Na2Pb2S3 (space group C2/m, no. 12) by evGW@r²SCAN => calculated energy band gap 2.37 eV
C40 CrSi2, +1.5% [11-20] uniaxial strain by r2SCAN (remark: without LO-TO splitting) => maximum zone-center phonon frequency (no LO-TO splitting) 491 cm-1 [expt.: unstrained CrSi2 (P6422): highest zone-centre phonon = 456 cm⁻¹ (single crystal, 295 K, circularly polarised Raman)]
Cd3HgZn2Se6 (space group P1, no. 1) by PBEsol => B0 56 GPa
GaAl3P2As2 (space group R3m, no. 160) by N12 => ΔEf -0.40 eV per atom
VMo2S3Se3 (space group P3m1, no. 156) by PBEsol => spin polarization P close to the Fermi level -9.61 %
Si3C (space group C2/m, no. 12), (001) in-plane biaxial strain of +1.5% by Tersoff (force field) => lowest optical phonon frequency at Γ (imaginary shown as negative) 151.8 cm-1
AlSiTe3 (space group P-31m, no. 162) by optPBE-vdW => ΔEf -0.27 eV per atom
Pb3ZnSe3Te (space group R3m, no. 160) by HSEsol => electron effective mass 0.20 m₀
TiCrMo (space group Imma) by PBEsol => polycrystalline longitudinal sound velocity 6.396 km/s, polycrystalline transverse sound velocity 3.071 km/s, θD^el 419.4 K
Ti2V3Fe (space group R-3m, no. 166) by PET-OMat-S (machine-learned potential) => mean atomic volume 14.3 Å³ per atom
MgHg6Te7 (space group R3m) by LDA => ΔEf -0.21 eV per atom
Ti2Ta4CN5 (space group P3m1, no. 156) by PBEsol => density of states within about 0.4 eV of the Fermi energy 0.462 states/eV per atom, spin polarization P close to the Fermi level 5.50 %, maximum site-projected spin moment 0.309 μB
PdGeF6 (space group R-3m) by PBEsol (remark: doubtful) => hole effective mass (harmonic mean over directions) 3.181 m₀
L12 Pt3Ag (space group Pm-3m), +0.8% biaxial strain in the (001) plane by SevenNet-l3i5 (machine-learned potential) => lowest optical phonon frequency at Γ (imaginary shown as negative) 99.16 cm-1
Nb3TiC4 (space group Cmmm, no. 65) by MACE-MPA-0 (machine-learned potential) => B0 313 GPa
2H-NbS2, +3% [11-20] uniaxial strain by r²SCAN+D3(BJ) => a-axis lattice constant 3.331 Å, unit-cell parameter c 11.91 Å, ρ_calc 4.468 g/cm^3, mean nearest-neighbour (NN) spacing 2.464 Å, min. Nb–1NN distance 2.464 Å, distance from niobium to the furthest atom in its first coordination sphere 2.488 Å [expt.: unstrained NbS2 (hexagonal, P63/mmc): density = 4.41 g/cm³; unstrained NbS2 (hexagonal, two-layer, P63/mmc): a = 3.31, c = 11.89 Å]
VPd2Au (space group P4/mmm, no. 123) by HSE06 => B0 178 GPa
η-Mn3N2, -2.4% [001] uniaxial strain by HSE06 => density of states within about 0.4 eV of the Fermi energy 0.151 states/eV per atom, maximum site-projected spin moment 3.880 μB, strain energy per atom 7.333 meV/atom, axial stress under uniaxial loading (tensile positive) -8.744 GPa [expt.: unstrained Mn3N2 (I4/mmm): ordered moment = 3.4 μB (for Mn, 11 K, neutron powder diffraction)]
Sc2Cd (space group P63/mmc) by LDA => density of states within about 0.2 eV of the Fermi energy 0.893 states/eV per atom
Na2ThAs2 (space group P-3m1, no. 164), (11-20) in-plane biaxial strain of -1.2% by r2SCAN => calculated energy band gap 1.61 eV
Al2TeSe4 (space group I4/m, no. 87) by MS2 => electron effective mass 0.73 m₀
MnAl3 (space group Pm-3m, no. 221), under an applied pressure of 12 GPa by HSE06 => net spin moment 0.88 Bohr magnetons per atom
LiAlSn2O6 (space group R3, no. 146) by PBEsol => C33 234.0 GPa, C44 86.46 GPa, Poisson's ratio from the Hill-averaged bulk and shear moduli 0.238, polycrystalline longitudinal sound velocity 6.741 km/s, polycrystalline transverse sound velocity 3.953 km/s, θD^el 593.8 K
VMo3N4 (space group P-3m1, no. 164) by r2SCAN => mean atomic volume 9.7 Å³ per atom